Calculated properties

With rVV10, we obtain for ScGe2SbTe5 (space group P3m1) (-0.8% biaxial strain in the (0001) plane) an atomic volume of 30.2 Å^3/atom. With PET-MAD-S 1.6 (machine-learned potential), we obtain for 2H-carborundum (space group No. 186) (initial structure: wurtzite) a ΔE relative to P3m1 of 9.78 meV atom⁻¹. With PET-OMat-S (machine-learned potential), we obtain for Mo3Ta5 (space group No. 155) a single-crystal elastic constant C44 of 96.93 GPa, a Voigt-Reuss-Hill Poisson ratio ν_VRH of 0.336, a polycrystalline longitudinal sound velocity of 4.728 km s⁻¹, an aggregate shear-wave velocity VS of 2.348 km s⁻¹ and a θD from elastic constants of 301.5 K. Calculations on Ni4Co2FeMn (space group No. 12) (-2.4% [001] uniaxial strain) with DFT-PBEsol yield an atomic volume of 10.5 Å^3/atom. With LAK, we obtain for TlLa2 (space group No. 194) a density of electronic states g(E) within roughly 0.2 eV on either side of the Fermi level of 1.392 states/eV per atom. With DFT (LDA), we obtain for a sheet of VTeSe (on the lattice of NbTeSe) a density of electronic states g(E) within roughly 0.2 eV on either side of the Fermi level of 0.622 states/eV per atom, a spin polarisation in the vicinity of the Fermi level of -32.64 % and a highest spin magnetic moment among all atomic sites of 0.656 μB. With DFT-PBE, we obtain for PF4I (space group No. 129) an effective mass of electrons of 0.53 m_0. With SevenNet-0+D3(BJ) (machine-learned potential), we obtain for HfZn2O4 (space group No. 227) an atomic volume of 11.8 Å^3/atom. Calculations on CaH2GeO4 (space group No. 122) with DFT (r2SCAN) yield a length of lattice vector a of 7.090 Å, a lattice constant c of 6.506 Å, a D_calc of 3.630 g/cm^3 and a mean NN distance of 1.430 Å. Calculations on ReWTe4 (space group No. 187) with DFT-PBE yield a density of electronic states g(E) within roughly 0.2 eV on either side of the Fermi level of 0.584 states/eV per atom. Calculations on Si3C2Ge (space group Imm2) with DFT-PBEsol yield a density of electronic states g(E) within roughly 0.2 eV on either side of the Fermi level of 0.136 states/eV per atom. Calculations on GeSiO4 (space group No. 113) (+1.5% [001] uniaxial strain) with PET-MAD-S 1.6 (machine-learned potential) yield an energy difference ΔE with respect to the unstrained lattice of 3.010 meV atom⁻¹ and a uniaxial stress (tension positive) of 7.436 GPa. With CHGNet 0.3.0 (machine-learned potential), we obtain for rock-salt SrO (space group Fm-3m) (-2% uniaxial strain along [001]) an atomic volume of 17.5 Å^3/atom. Measurements on unstrained SrO (Fm-3m) find a volume of 14.99 Å³/atom (diffraction). With r²SCAN+D3(BJ), we obtain for AlGa5N6 (space group No. 146) (remark: doubtful: it includes the strain energy of another functional's geometry) a ΔEf of -0.82 eV per atom. Calculations on diantimony tritelluride (Sb2Te3) (space group No. 166) with DFT (LDA) yield a min. optical phonon freq. at Γ (imag. as negative) of 52.34 cm⁻¹. With PBE+D3, we obtain for nitratine (nitrate of soda) (biaxial ε∥ = -2%, (0001) plane) a min. optical phonon freq. at Γ (imag. as negative) of 32.28 cm⁻¹. Calculations on yttrium nickel borocarbide (YNi2B2C) (space group No. 139) with DFT-PBEsol yield a density of electronic states g(E) within roughly 0.2 eV on either side of the Fermi level of 0.467 states/eV per atom, an orientationally averaged unscreened plasma frequency of 4.582 eV, an ab-plane unscreened plasma frequency of 4.832 eV, an intraband plasma energy for polarisation parallel to the c axis of 4.037 eV, an orientationally averaged ρλ figure of merit of 10.27 10⁻¹⁶ Ω m² and a basal-plane ρλ of 9.265 10⁻¹⁶ Ω m². Experiment gives it a plasma energy of 4.25 eV (by reflectance and electron energy loss) and a plasma energy of 4.25 eV (reflectance and EELS). With DFT-PBE, we obtain for Ni3Pd2IrFe2 (space group No. 25) an atomic volume of 12.9 Å^3/atom. Calculations on AlTaO4 (space group P-4m2) (at 4 GPa) with PET-OMat-S+D3(BJ) (machine-learned potential) yield an atomic volume of 9.7 Å^3/atom. Measurements on AlTaO4 (C2/m) at ambient pressure find a volume of 11.73 Å³/atom (diffraction). With AM05, we obtain for cubic monostrontium ruthenate a density of electronic states g(E) within roughly 0.2 eV on either side of the Fermi level of 0.690 states/eV per atom, a spin polarisation in the vicinity of the Fermi level of 11.29 % and a highest spin magnetic moment among all atomic sites of 0.611 μB. Experimentally, SrRuO3 (perovskite, Pnma) has an ordered moment of 1.4 μB (for Ru, neutron diffraction). With revPBE, we obtain for GaBiO3 (space group No. 148) (remark: doubtful: it relaxed to a cell whose proportions differ from the given one's by over 8%) a hole eff. mass (directional harmonic avg.) of 1.291 m_0. With hybrid DFT (HSE06), we obtain for Y2HfTiO7 (space group Cm) a calculated min. direct gap of 6.059 eV. With DFT (r2SCAN), we obtain for CrCs4O4 (space group No. 15) a magnetic moment of 0.22 μ_B/atom. With DFT (r2SCAN), we obtain for MnSiSb2 (space group No. 156) (biaxial ε∥ = +3%, (0001) plane) a density of electronic states g(E) within roughly 0.2 eV on either side of the Fermi level of 0.355 states/eV per atom, an average Fermi velocity of 5.380 10⁵ m/s, a spin polarisation in the vicinity of the Fermi level of -23.25 % and a highest spin magnetic moment among all atomic sites of 3.915 μB.